Task: estimate the PBE+D3(BJ) result for MgCdZnO3 (space group P3m1) (-2% biaxial strain in the (11-20) plane).
Answer: electron effective mass m* 0.22 m₀

Task: estimate the PBEsol result for Al3InN4 (space group I4/mmm) (remark: without LO-TO splitting).
Answer: highest phonon wavenumber at q = 0 (without LO–TO splitting) 712 cm-1

Task: estimate the revTPSS result for a two-dimensional (2D) nanosheet of gallium(II) selenide (remark: doubtful).
Answer: reciprocal of the direction-averaged inverse hole effective mass 3.048 m₀

In experiments on AlN (P63mc), the volume is 10.43 Å³/atom (diffraction).
Task: estimate the PBE+D3(BJ) result for wurtzite aluminium nitride (space group P63mc).
Answer: V/N 10 Å3/atom

Q: What does PBE give for GeSiC2 (space group P-4m2) (under biaxial strain of -1.5% in the (001) plane)?
A: The theoretical smallest valence-to-conduction band gap at the same k-point is 1.918 eV.

Q: What does PBE give for MnFe5Co (space group Cm)?
A: The minimum distance from Co to its nearest neighbors is 2.443 Å and the maximum first-shell Co–neighbour separation r_max is 2.459 Å.

Task: estimate the PBEsol result for HfWO4 (space group Pmmm).
Answer: E_form -2.6 eV atom⁻¹

Task: estimate the WC result for K2CdZnAs2 (space group P-6m2) (remark: doubtful: the cell is unstable against strain in DFT).
Answer: C44 15.47 GPa, ν (Hill average) 0.282, isotropic aggregate VP 3.577 km s⁻¹, transverse elastic wave velocity in the polycrystal 1.972 km s⁻¹ and elastic-constant Debye temperature TD 216.2 K

Task: estimate the PBE+D3(BJ) result for PbZnI4 (space group P3m1) (under biaxial strain of +2.4% in the (0001) plane).
Answer: V/N 37 Å3/atom

Experiment gives LaNbO4 (C2/c) a band gap of 4.35 eV (monoclinic fergusonite, powder, UV-vis diffuse reflectance).
Q: What does PBE give for fergusonite lanthanum orthoniobate?
A: The theoretical electronic band gap is 3.6 eV.

Task: estimate the PBE result for Mg3GaAlO6 (space group R3m) (ε_[0001] = +0.5%, uniaxial).
Answer: elastic strain energy 0.177 meV atom⁻¹ and uniaxial stress (tension positive) 1.020 GPa

Q: What does r2SCAN+rVV10 give for a two-dimensional (2D) nanosheet of niobium(IV) telluride?
A: The electron work function is 5.2 eV.

Task: estimate the PBE result for NbP (space group I41md) (+0.75% biaxial strain in the (001) plane).
Answer: lowest ω_opt(Γ) (< 0 if imaginary) 167.8 cm-1

Q: What does PBEsol give for Ba2NI (space group R-3m)?
A: The E_form is -1.2 eV atom⁻¹.

Q: What does PBE+D3 give for La2Ag4MgTl (space group P4/mmm)?
A: The average DOS within approximately ±0.2 eV of the Fermi level is 0.730 states/eV per atom.

Task: estimate the PBEsol result for GeSi3O8 (space group C2) (under biaxial strain of +1% in the (001) plane).
Answer: electron effective mass m* 0.60 m₀